Computed values

Experiment gives BaZn(BO3)F (P-6) an optical gap of 5.56 eV (UV cut-off). At the HSE06 hybrid DFT level, BaZn(BO$_{3}$)F in P$\bar{6}$, No. 174 shows a calculated energy gap of 5.5 eV.

According to r2SCAN meta-GGA, NaTl2Bi in Fm-3m has a solar absorptance of a flat surface of 40 %, a plasmonic FOM (−Re ε/Im ε) at 300 nm of 1.82, a reflectance (300 nm) of 75 %, a daylight transmittance at a film thickness of 10 nm of 12 %, a reflectivity difference ΔR between polarisations at λ = 300 nm of 0 points and an intermediate principal plasma energy normalized to the largest of 1.

At the rev-vdW-DF2 level, BeHfSe$_{3}$ in Cmc2$_{1}$, No. 36 shows a heat of formation of -1.0 eV atom⁻¹.

At the r2SCAN meta-GGA level, NaZr$_{2}$N$_{3}$ in Cm, No. 8 shows a magnetization M of 0.0 Bohr magnetons per atom.

According to r2SCAN meta-GGA, TlLuS$_{2}$ in R$\bar{3}$m, No. 166 has a ρ$_{calc}$ of 7.32 g/cc, an energy above the convex hull of competing phases of -37 meV per atom and an atomisation energy per atom of 4.74 eV atom⁻¹.

At the HSE06 hybrid DFT level, KPb$_{2}$Se$_{2}$Br in I4/mmm, No. 139 shows a calculated energy gap of 1.6 eV.

According to r2SCAN+rVV10, LiAgAs2Te4 in Cm has a heat of formation of -0.2 eV atom⁻¹.

According to a learned potential, harmonic, on a structure that the potential relaxed and DFT didn't, Ba$_{2}$Ga$_{2}$H$_{9}$F in R3, No. 146 has a minimum optical mode frequency at Γ from a machine-learning force field (MLFF, imaginary modes negative) of 46 cm⁻¹, a maximum phonon frequency at Γ from a machine-learned interatomic potential (no NAC) of 1880 cm⁻¹, a lowest vibrational wavenumber among modes that double the unit cell (machine-learned force field, negative when imaginary) of 24 cm⁻¹, a largest imaginary phonon frequency from a machine-learning potential (given as negative, 0 if none) of 0 cm⁻¹, a maximum phonon frequency (machine-learning potential) of 1889 cm⁻¹ and an average phonon frequency from a machine-learning interatomic potential of 705 cm⁻¹.

At the r2SCAN+rVV10 level, Cu$_{2}$MnHfS$_{4}$ in Pm, No. 6 shows a heat of formation of -1.0 eV atom⁻¹.

Experiment gives LaCu5 (P6/mmm) a formation enthalpy of -75.7 kJ/mol (298 K). At the r2SCAN meta-GGA level, CaCu5-type LaCu$_{5}$ shows a heat of formation of -0.1 eV atom⁻¹.

According to DFT (PBEsol), Li7Hg in Pm-3 (wavelength: 555, thickness: 10) has a b* of 8, a metric chroma (C*) of 9, a solar absorptance of a flat surface of 16 %, a daylight transmittance at a film thickness of 10 nm of 56 %, a hyperbolic bandwidth of 0.00 eV and a reflectivity difference ΔR between polarisations at λ = 555 nm of 0 points.

At the r2SCAN+rVV10 level, ScMgH$_{4}$ in P4/mmm, No. 123 shows a ρ$_{calc}$ of 2.30 g/cc, an energy above the convex hull of competing phases of 54 meV per atom, an atomisation energy per atom of 3.03 eV atom⁻¹ and an electronic density of states at the Fermi level N(E$_{F}$) of 0.19 per eV per atom.

At the r2SCAN+rVV10 level, Tl$_{3}$SrCl$_{5}$ in Cm, No. 8 shows a V/N of 30 Å3/atom.

At the r2SCAN meta-GGA level, Nb$_{6}$RhIn in Pm$\bar{3}$, No. 200 shows a heat of formation of -0.2 eV atom⁻¹.

According to r2SCAN meta-GGA, NdOsRhB$_{2}$ in Fdd2, No. 43 (remark: 4f moments left out) has a magnetization M of 0.0 Bohr magnetons per atom.

According to r2SCAN meta-GGA, Lu2Sn2O7 in Fd-3m has a K$_{0}$ of 192 GPa.